Calculated properties

We ran PET-OMAD-S (machine-learned potential) on ordered Ge₀.₇₅Si₀.₂₅S₂ (R-3m, no. 166) and found that its incompressibility is 61 GPa. When Ni₂HfSi₂ (I4/mmm, no. 139) (biaxial ε∥ = +2%, (100) plane) is calculated with DFT-PBEsol, the lattice parameter c is 9.796 Å, the density ρ is 8.683 g/cm^3, the avg. NN distance rNN is 2.380 Å, the shortest Hf–neighbor distance in the first coordination shell is 2.867 Å, the longest Hf–neighbour distance in the first coordination sphere is 3.136 Å and the strain component in the direction normal to (100) is -2.147 %. When Zr2SeTe3 (P3m1) (+1.2% uniaxial strain along [1-100]) is calculated with DFT (LDA), the N(E) within ~0.4 eV of EF is 0.430 states/eV per atom. When Al₂Ni₆Y₃ (Im-3m, no. 229) is calculated with DFT-PBE, the net spin moment is 0.00 Bohr magnetons per atom. When VBaO₂S (Pmm2, no. 25) (uniaxial [010] strain of +2.25%, laterally clamped) is calculated with DFT-PBE (remark: doubtful), the E_strained − E_unstrained is 3.231 meV per atom. When a freestanding sheet of KI is calculated with DFT-PBEsol, the lowest Γ-point phonon frequency excluding acoustic modes (imaginary reported as negative) is 23.99 cm⁻¹. When SbGa₃PAs₃ (Pm, no. 6) is calculated with rSCAN, the N(E) within ~0.2 eV of EF is 0.132 states/eV per atom. We ran DFT (LDA) on ordered KCl₀.₅Br₀.₅ (R-3m, no. 166) and found that its hole effective mass mh* harmonically averaged over directions is 1.379 m₀. When HfY₂GeO₇ (Cm, no. 8) (under 5 GPa) is calculated with DFT-PBE, the mean atomic volume is 12.3 Å³ per atom. We ran DFT-PBE on TiZrBa₂O₆ (Fm-3m, no. 225) (uniaxially strained by +1.5% along [110]) and found that its calculated Eg is 2.19 eV. Experimentally, unstrained TiZrBa2O6 (alloy, Pm-3m) has a band gap of 3.3 eV (diffuse reflectance). When HfGeO₄ (I4₁md, no. 109) (at the lattice parameters of HfSnO₄) is calculated with MACE-MPA-0 (machine-learned potential), the lowest Γ-point phonon frequency excluding acoustic modes (imaginary reported as negative) is -158.2 cm⁻¹. When zinc-blende SiC (biaxial ε∥ = -0.5%, (001) plane) is calculated with SCAN, the E_strained − E_unstrained is 0.900 meV per atom and the average in-plane stress (tensile positive) is -2.310 GPa. When a freestanding sheet of Al₄TeSe₂S (uniaxially strained in-plane by +2%, normal to a shortest lattice vector) is calculated with DFT-PBEsol, the calculated Eg is 1.39 eV. We ran rev-vdW-DF2 on SrFCl (P4/nmm, no. 129) (at the lattice parameters of BaFCl) and found that its calculated Eg is 5.13 eV. We ran DFT-r2SCAN on ordered Cd₀.₅Zn₀.₅As₂ (F222, no. 22) (remark: without LO-TO splitting) and found that its top zone-centre optical mode is 261 cm⁻¹. We ran GFN1-xTB (tight binding) on ZrTi3O8 (C222) (remark: doubtful) and found that its hole effective mass mh* harmonically averaged over directions is 3.545 m₀.